First-principles data

Within rigid-ion Morse (force field), cubic perovskite CaTiO$_{3}$ is found to have a volume of 11.4 A^3/atom. In experiments on CaTiO3 (Pnma), the volume is 11.18 Å³/atom (diffraction).
Fe$_{2}$CoPt in P-6m2, hexagonal was studied in DFT (r2SCAN), where its volume equals 13.0 A^3/atom.